Calculated properties

DFT-r2SCAN predicts that monoclinic NiV<sub>2</sub>Te<sub>4</sub> (space group C2/m) has a states at Fermi level with spin-orbit coupling of 0.32 per eV per atom.
DFT-r2SCAN gives L21 NdAg2In a volume of 22.2 Å³ per atom. In experiments on it, the volume is 21.84 Å³/atom (diffraction).
r2SCAN+U+rVV10 predicts that monoclinic MoSBr<sub>3</sub> (space group C2/c) has a calculated band gap of 1.70 eV.
DFT-r2SCAN gives monoclinic La<sub>6</sub>CoNi<sub>2</sub> (space group P2<sub>1</sub>/c) a field gradient Vzz (Co) of 4.77 ×10²¹ V/m², a field gradient's asymmetry (Co) of 0.92, a quadrupole coupling size (Co) of 48.4 MHz, a highest NQR line (Co) of 9.43 MHz, a field gradient Vzz (Ni) of -5.68 ×10²¹ V/m² and a field gradient's asymmetry (Ni) of 0.34.
DFT-r2SCAN gives CaCu2Ge (space group P63/mmc) a wavelength (dip in reflectance) of 460 nm and a reflectance (dip in reflectance) of 39 %.
r2SCAN+U shifted to the HSE06 gap gives beta-Sr<sub>2</sub>CrO<sub>4</sub> a refractive index at 589 nm (along a) of 1.95, a refractive index at 589 nm (along b) of 1.94 and a refractive index at 589 nm (along c) of 1.94.
DFT-r2SCAN predicts that tetragonal CaIr<sub>2</sub>As<sub>2</sub> (space group P4/nmm) has a states at the Fermi level of 0.35 per eV per atom.
DFT-r2SCAN gives tetragonal LaMg<sub>4</sub>Ge<sub>2</sub> (space group P4<sub>2</sub>/mnm) a unscreened plasma energy of free electrons of 3.93 eV, a least unscreened plasma energy over polarisations of 3.66 eV, a lowest plasmon of 13.11 eV, a plasmonic quality −ε1/ε2 at 633 nm of 0.04, a sunlight absorbed by an opaque piece of 42 % and a daylight through a 10 nm film of 23 %.
DFT-r2SCAN predicts that hexagonal Ti<sub>5</sub>Sn<sub>3</sub>Se (space group P6<sub>3</sub>/mcm) has a mean Bader charge (Ti) of 1.13 e, a mean Bader charge (Sn) of -1.46 e and a mean Bader charge (Se) of -1.26 e.
DFT-r2SCAN predicts that tetragonal CaY<sub>2</sub>Mg<sub>3</sub> (space group P4/mmm) has a unscreened plasma energy of free electrons of 3.49 eV, a least unscreened plasma energy over polarisations of 3.17 eV, a lowest plasmon of 10.89 eV, a plasmonic quality −ε1/ε2 at 633 nm of 0.27, a sunlight absorbed by an opaque piece of 41 % and a daylight through a 10 nm film of 33 %.
DFT-r2SCAN gives YTaPd2Sn2 (space group Pmn21) an electrons per atom (filled shells, Y 4d) of 2.1, a band centre from the valence band top (filled shells, Y 4d) of -2.21 eV, an electrons per atom (filled shells, Ta 5d) of 3.8, a band centre from the valence band top (filled shells, Ta 5d) of -2.32 eV, an electrons per atom (filled shells, Pd 4d) of 9.2 and a band centre from the valence band top (filled shells, Pd 4d) of -4.02 eV.
r2SCAN+U+rVV10 gives monoclinic In<sub>4</sub>Ti<sub>3</sub>Br<sub>12</sub> (space group Cm) a mean Bader basin volume (In) of 33.1 Å³, a mean Bader basin volume (Ti) of 10.7 Å³ and a mean Bader basin volume (Br) of 34.9 Å³.
r2SCAN+rVV10 predicts that C15H10Cl3HgN3O (space group P-1) has an energy of formation of -0.13 eV per atom.
r2SCAN+rVV10 gives rhombohedral KAmS<sub>2</sub> (space group R-3m) a permittivity at 633 nm (ε1) of 6.8 and a permittivity at 633 nm (ε2) of 1.2.
DFT-r2SCAN gives tetragonal Nb<sub>4</sub>SiBi<sub>2</sub> (space group I4/mcm) a plasma frequency of 3.11 eV, a rms Fermi velocity of 3.45 ×10⁵ m/s, a resistivity times mean free path of 19.3 ×10⁻¹⁶ Ω m², a lowest plasma frequency of 2.55 eV, a highest plasma frequency of 4.00 eV and a resistivity times mean free path along best axis of 12.8 ×10⁻¹⁶ Ω m².
r2SCAN+rVV10 gives triclinic BaAg<sub>2</sub>SnSe<sub>3</sub>S (space group P1) an electron mass (at 2° from [011]) of 0.20 m_e, an electron mass (at 2° from [101]) of 0.30 m_e and an electron mass (at 2° from [110]) of 0.46 m_e.